Calculated properties

BaHf2O6Sr (space group #225)
functional: MS2
effective mass of electrons: 0.47 mₑ

2H-silicon carbide (space group #186), input structure: wurtzite (B4)
functional: PET-MAD-S 1.6 (machine-learned potential)
remark: doubtful: it includes the strain energy of another functional's geometry
total-energy difference E − E_R3m: -859.6 meV atom⁻¹

BaMn2O6Sr (space group #187), FM spin arrangement
functional: DFT (PBE)
maximum atom-resolved spin moment: 2.807 μ_B

O6Si2Sn (space group #5)
functional: WC
effective mass of electrons: 0.61 mₑ

LiC6 (space group P6/mmm), -3% biaxial strain in the (0001) plane
functional: GFN1-xTB (tight binding)
remark: without LO-TO splitting
top zone-centre optical mode: 1621 cm^-1
observed: unstrained LiC6 (P6/mmm): highest zone-centre phonon 1595 cm⁻¹ (Raman)

PdMg (space group P4/mmm)
functional: PET-OMAD-S (machine-learned potential)
atomic volume: 15.5 Å^3/atom
observed: PdMg (Pm-3m): volume 15.19 Å³/atom (diffraction)

As2Ga2InSb (space group #119)
functional: PET-OMat-S (machine-learned potential)
elastic tensor component C44: 37.58 GPa
Hill-averaged Poisson ratio: 0.256
Vickers hardness predicted by an empirical model: 4.355 GPa
polycrystalline longitudinal sound velocity: 4.097 km s⁻¹
shear sound speed (polycrystalline): 2.347 km s⁻¹
θ_D from elastic constants: 256.3 K

Al6Co2Ni (space group #164)
functional: SevenNet-0 (machine-learned potential)
remark: without LO-TO splitting
top zone-centre optical mode: 300 cm^-1

bcc tungsten
functional: DFT (PBEsol)
electronic density of states near the Fermi level (within about 0.2 eV): 0.458 states/eV per atom
mean Fermi velocity ⟨v_F⟩: 8.121 10⁵ m/s

AlDy12Mn6 (space group #204)
functional: DFT (PBE)
lattice parameter a: 9.683 Å

Ge2Sc2Te5 (space group #164)
functional: PET-MAD-S 1.6 (machine-learned potential)
remark: doubtful: it includes the strain energy of another functional's geometry
ΔH_f: -0.77 eV per atom

AuIn4 (space group C2/m)
functional: DFT (PBEsol)
mass per unit volume: 9.049 g/cm³
average nearest-neighbor distance ⟨d_NN⟩: 2.931 Å
lattice parameter a: 6.141 Å
lattice parameter b: 3.594 Å
length of lattice vector c: 11.08 Å
lattice angle β of the conventional cell: 100.1 deg

S5SbTa (space group #38)
functional: DFT (PBEsol)
atomic volume: 26.4 Å^3/atom

Nb2O8RuV (space group #71), +1% (001) biaxial strain
functional: DFT (PBEsol)
remark: doubtful
magnetic moment: 0.05 Bohr magnetons per atom

O9Pb3SnTi2 (space group #164)
functional: SevenNet-l3i5 (machine-learned potential)
remark: without LO-TO splitting
top zone-centre optical mode: 769 cm^-1

O12Sb4Si3 (space group #220)
functional: MACE-MPA-0 (machine-learned potential)
ΔH_f: -2.19 eV per atom

Al2Ni (space group #164), +1% (0001) biaxial strain
functional: AM05
remark: doubtful
mean Fermi velocity ⟨v_F⟩: 5.776 10⁵ m/s

NiSi2Zr (space group #31)
functional: DFT (PBE)
maximum first-shell bond length around silicon: 2.964 Å

NbMoAl10 (space group R-3), -3% uniaxial strain along [0001], other dimensions held
functional: DFT (PBE)
electronic density of states near the Fermi level (within about 0.4 eV): 0.201 states/eV per atom

InGa (space group Pm-3m)
functional: DFT (PBEsol)
electronic density of states near the Fermi level (within about 0.2 eV): 0.408 states/eV per atom
total-energy difference E − E_C2/m: -8.57 meV atom⁻¹

MoO6W (space group #4)
functional: PET-OMat-S (machine-learned potential)
atomic volume: 14.2 Å^3/atom

GeTe, sheet
functional: HSE06@PBE
electron affinity: 3.21 eV

IrCuAl2 (space group Cmme), +2.4% biaxial strain in the (010) plane
functional: DFT (PBEsol)
atomic volume: 13.7 Å^3/atom

CrO4W (space group #71), shear strain of +1.5% between the [001] and [010] directions
functional: DFT-LDA
electronic density of states near the Fermi level (within about 0.4 eV): 0.216 states/eV per atom
maximum atom-resolved spin moment: 2.502 μ_B

Zr2WGe6 (space group C222), +3% shear strain between [100] and [010]
functional: DFT (PBEsol)
average nearest-neighbor distance ⟨d_NN⟩: 2.667 Å
min. Ge–1NN distance: 2.647 Å
maximum first-shell bond length around germanium: 2.971 Å

rhombohedral bismuth ferrite (space group #161), at a pressure of 3 GPa
functional: DFT (PBE)
volume strain ε_V: -2.890 %

InO6RbZr2 (space group #121), at a pressure of 6 GPa
functional: MACE-MPA-0+D3(BJ) (machine-learned potential)
atomic volume: 13.2 Å^3/atom

S2SeZn3 (space group #156), P3m1 ordered phase, 33% dissimilar pairs
functional: HSEsol
calculated bandgap: 2.63 eV

Ga3LuO6 (space group #8)
functional: MACE-MPA-0+D3(BJ) (machine-learned potential)
min. optical phonon freq. at Γ (imag. as negative): 68.21 cm^-1

Mn2O13V4 (space group #69)
functional: PBE+U
ΔH_f: -2.13 eV per atom

Ta2NbCN2 (space group Pm), +3% biaxial strain in the (100) plane, other dimensions held
functional: DFT (PBE)
average nearest-neighbor distance ⟨d_NN⟩: 2.125 Å
min. N–1NN distance: 2.052 Å
maximum first-shell bond length around nitrogen: 2.252 Å

hexagonal dicobalt germanide (space group #194), at a pressure of 5 GPa
functional: DFT (r2SCAN)
lattice parameter a: 3.932 Å
length of lattice vector c: 4.901 Å
mass per unit volume: 9.641 g/cm³
average nearest-neighbor distance ⟨d_NN⟩: 2.330 Å
min. Ge–1NN distance: 2.270 Å
maximum first-shell bond length around germanium: 2.580 Å
observed: Co2Ge (NiAs type, P63/mmc) at ambient pressure: a = 3.917, c = 5.045 Å; Co2Ge (hexagonal, P63/mmc) at ambient pressure: density 8.91 g/cm³